DFT results

[HSE06 hybrid DFT] MoPt₂ in Immm, -3% [010] uniaxial strain: volume = 14.8 Å³/atom; vs experiment: unstrained MoPt2 (Immm): volume 15.06 Å³/atom (diffraction)
[DFT (PBEsol)] Lu2SiS in R-3m: formation energy = -1.35 eV/atom
[DD-r2SCANH] O₂S in P2₁, external pressure of 6 GPa: calculated smallest direct gap = 5.745 eV
[r2SCAN meta-GGA] SrTa2S4O2 in C2: mean electronic relative permittivity = 6.239, long-wavelength refractive index (mean over directions) = 2.498